First-principles data

RbZnAs [P6_3/mmc, no. 194] by LDA => computed band gap 0.3 eV
Co3PdGeSi3 [R3, no. 146] by HSE06 => computed band gap 0.0 eV
wurtzite cadmium selenide [P6_3mc, no. 186], biaxially strained by +0.8% in the (11-20) plane by B3PW91 => computed band gap 1.6 eV [measured: unstrained CdSe (α, P63mc): band gap 1.74 eV (298 K)]
BWO [Aea2, no. 41], -2.25% strain applied along the [010] axis by PBEsol (remark: doubtful: two programs disagree under PBEsol) => computed band gap 1.9 eV
chalcopyrite silver gallium diselenide by HSE06 => computed band gap 1.4 eV [measured: band gap 1.8 eV (chalcopyrite, 298 K, direct)]
MgZn4Se3Te2 [R3m, no. 160] by RS-DDH+SOC => computed band gap 1.3 eV
ordered Mg0.4Cd0.6Te [I-4m2, no. 119] by TASK => computed band gap 2.7 eV [measured: Mg0.4Cd0.6Te (alloy, F-43m): band gap 2.35 eV (film, 5 K)]
Cu2Ti [Cmcm, no. 63] by HSE06 => computed band gap 0.0 eV
rhombohedral KNbO3 [R3m] by r2SCAN => computed band gap 2.7 eV
Cd4MgTe5 [I-4m2] by rev-vdW-DF2 => computed band gap 0.8 eV
Ti4Fe [I4/m, no. 87], under 6 GPa by PBEsol => computed band gap 0.0 eV
IrAsS [Pca2_1, no. 29] by DD-r²SCANH => computed band gap 2.1 eV
PbZn4SeTe4 [R3m] by r²SCANh => computed band gap 1.0 eV
WMo2Ru2 [Fmm2, no. 42] by r²SCAN+rVV10 => computed band gap 0.0 eV
ordered Cd0.25Zn0.75S [R3m, no. 160], under 1.5 GPa by DD-r²SCANH => computed band gap 3.3 eV [measured: Cd0.25Zn0.75S (alloy, P63mc): band gap 3.2 eV (film, optical absorption)]
HfPtSi [Imm2] by HSE06 => computed band gap 0.0 eV
Mg2IrCu3 [R-3m, no. 166] by LDA => computed band gap 0.0 eV
AgInBr4 [I-4], at 3 GPa by HISS+SOC => computed band gap 3.6 eV
Ni2Zn2Ge [P-3m1] by vdW-DF3-opt2 => computed band gap 0.0 eV
NaAg3SiSe4 [P-43m, no. 215] by evGW0@r²SCAN => computed band gap 1.9 eV
RbCaSbBr6 [P312, no. 149] by HSE06 => computed band gap 3.9 eV
YAlGe [P-62m] by sX-LDA => computed band gap 0.0 eV
ordered AlAs0.5Sb0.5 [P-4m2, no. 115] by PBE0 => computed band gap 2.0 eV
TmBi2O4Br [P4/mmm, no. 123] by HISS (remark: doubtful: the run may have ended in a false, metastable or unconverged electronic or spin state) => computed band gap 0.0 eV